[HSE06] InAgCu₃ in Cm, No. 8: volume per atom = 15.0 Å³/atom
[PBEsol] LuGeS in P4/nmm, No. 129: heat of formation = -1.36 eV/atom
[r2SCAN] beta-Mg₂Si, -1.2% axial strain in the [001] direction: calculated lowest direct bandgap = 2.471 eV; vs observed: unstrained Mg2Si (fluorite, Fm-3m): smallest direct gap 2.1 eV (Γ15 to Γ1 transition, from optical spectra)
[PET-MAD-S 1.6 (machine-learned potential)] Al₃Nb₂ in P4/m, No. 83: heat of formation = -0.39 eV/atom
[WC] Ir₂MoMg in P4/mmm, No. 123: electronic density of states near the Fermi level (within about 0.2 eV) = 0.596 states/eV per atom, average band velocity magnitude at EF = 5.684 10⁵ m/s
[WC] wurtzite CdS in P6₃mc, No. 186: calculated band gap = 1.02 eV; vs observed: band gap 2.58 eV (at 1.3 K)
[evGW0@r2SCAN] HfZrGeS₆ in P3m1, No. 156: calculated band gap = 1.46 eV
[non-SCC DFTB (tight binding)] β-cristobalite SiO₂ in I4̄2d, No. 122, (100) in-plane biaxial strain of +3%: E_strained − E_unstrained = 9.404 meV/atom, average in-plane normal stress (+ tensile, − compressive) = 3.468 GPa
[PET-OMat-S (machine-learned potential)] Mo in Im-3m, -1% uniaxial strain along [110]: E_strained − E_unstrained = 1.369 meV/atom, uniaxial tensile stress (negative in compression) = -2.757 GPa
[HSE12s] 1T-VTe₂ in P3̄m1, No. 164, (0001) in-plane biaxial strain of -4.5%: magnetic moment per atom = 0.57 μB per atom
[PBEsol+D3] Ag₃LiNa₂C₆ in R32, No. 155, +2.25% axial strain in the [112̄0] direction: E_strained − E_unstrained = 0.331 meV/atom, uniaxial tensile stress (negative in compression) = 0.288 GPa
[LDA] ordered CsLaZn₀.₅Cd₀.₅Te₃ in Amm2, No. 38 (remark: doubtful: it includes the strain energy of another functional's geometry): mixing enthalpy with respect to Cmcm CsLaCdTe₃ and Cmcm CsLaZnTe₃ = 0.463 meV/atom